Crystal & Space group & Case & experimental value & Theory & Remark & Result \\
\hline
Pd2AuSn2 & P-3m1, no. 164 & - & - & AM05 & - & density of states within about 0.2 eV of the Fermi energy 0.288 states/eV per atom \\
Ba2Ca2P2O & I4/mmm, no. 139 & - & - & mBEEF & - & hole effective mass (harmonic mean over directions) 0.405 mₑ \\
NaHS & C2 & - & - & PET-OMAD-S (machine-learned potential) & - & cell volume per atom 21.6 Å³/atom \\
MgHgZn2O4 & Pmm2, no. 25 & - & - & DFT (PBEsol) & without LO-TO splitting & highest phonon wavenumber at q = 0 (without LO–TO splitting) 544 cm-1 \\
SnPb2SiO8 & C2/m, no. 12 & - & - & PET-OMAD-S (machine-learned potential) & - & bulk modulus B 165 GPa \\
B2Al2NAs2P & P1, no. 1 & - & - & DFT (PBEsol) & - & arithmetic mean of the Voigt and Reuss shear moduli 76.99 GPa; polycrystalline Young's modulus (Hill) 193.0 GPa; highest zone-center phonon frequency of the computed cell 846.0 cm-1; energy relative to the composition-weighted average of B2Al2NP3 and B2Al2NAs3 in their C2 forms -9.352 meV atom⁻¹; νH 0.253; polycrystalline longitudinal elastic wave velocity vl 7.653 km s⁻¹ \\
AlPTe3Se & P1, no. 1 & - & - & r2SCAN+D3(BJ)-ATM & - & calculated E_gap 0.42 eV \\
ZrSn2S5Se & Cm, no. 8 & - & - & r2SCAN+rVV10 & without LO-TO splitting & highest phonon wavenumber at q = 0 (without LO–TO splitting) 337 cm-1 \\
AuCoO2 & P63/mmc & - & - & TPSSh & - & calculated E_gap 1.09 eV \\
Cu3Au-type NbIr3 & - & +1.5% isotropic strain within the (001) plane & unstrained NbIr3 (Pm-3m): volume = 14.75 Å³/atom (diffraction) & DFT (r2SCAN) & - & cell volume per atom 15.1 Å³/atom \\
antifluorite Be2Si & - & - & - & DFT (PBEsol) & - & lowest optical phonon frequency at Γ (imaginary shown as negative) 370.5 cm-1 \\
CuSiO3 (copper(II) metasilicate) & Pmma, no. 51 & +0.5% isotropic strain within the (001) plane & - & r2SCAN+D3(BJ) & not the ground state & largest O–ligand distance in the first coordination shell 1.664 angstrom; ε⊥ (normal to the (001) plane) -0.674 % \\
As2O2Te & I4/mmm, no. 139 & - & - & DFT (LDA) & - & formation energy per atom -0.69 eV per atom \\
Fe3N2 & I4/mmm & -0.75% uniaxial strain along [100] & - & WC & not the ground state & density of states within about 0.4 eV of the Fermi energy 1.177 states/eV per atom; maximum site-projected spin moment 2.346 Bohr magnetons \\
hexagonal Pd2Ge & P-62m, no. 189 & +1% isotropic strain within the (0001) plane & - & DFT (r2SCAN) & without LO-TO splitting & highest phonon wavenumber at q = 0 (without LO–TO splitting) 228 cm-1 \\
Rb2SeBr4 & I4/mmm & +2% biaxial strain in the (110) plane & - & SG4 & - & static relative permittivity 7.5 \\
Sr2RuAlO6 & Fm-3m, no. 225 & - & - & DFT (r2SCAN) & not the ground state & unit-cell parameter a 7.701 angstrom; D_calc 5.808 g/cc; mean distance to the closest neighbouring atom 2.072 angstrom \\
MgNi2P2 & I4/mmm, no. 139 & - & - & DFT (LDA) & - & density of states within about 0.2 eV of the Fermi energy 0.420 states/eV per atom \\
In7N3Sb4 & R3, no. 146 & pressure: 4 GPa & - & DFT (r2SCAN) & - & unit-cell parameter a 10.67 angstrom; lattice parameter c 9.972 angstrom; D_calc 6.754 g/cc; mean distance to the closest neighbouring atom 2.378 angstrom; distance from antimony to the closest atom in its first coordination shell 2.733 angstrom; largest Sb–ligand distance in the first coordination shell 2.816 angstrom \\
TiIr6Rh & Fm-3m & - & - & DFT (r2SCAN) & doubtful & density of states within about 0.2 eV of the Fermi energy 0.683 states/eV per atom \\
Gd2MnCo2 & Immm, no. 71 & - & - & DFT (PBEsol) & - & magnetization M 2.23 Bohr magnetons per atom \\
NbNi2 & P6/mmm, no. 191 & pressure: 12 GPa & - & PET-OMAD-S (machine-learned potential) & without LO-TO splitting & highest phonon wavenumber at q = 0 (without LO–TO splitting) 305 cm-1 \\
BaScSe2F & P4/mmm, no. 123 & - & - & DFT (PBEsol) & - & hole effective mass (harmonic mean over directions) 0.383 mₑ; arithmetic mean of the Voigt and Reuss shear moduli 41.28 GPa; polycrystalline Young's modulus (Hill) 102.8 GPa; C11 132.4 GPa; C12 35.79 GPa \\
BeZn3Te4 & P-4m2, no. 115 & -2.4% isotropic strain within the (100) plane & - & DFT (LDA) & - & cell volume per atom 24.9 Å³/atom \\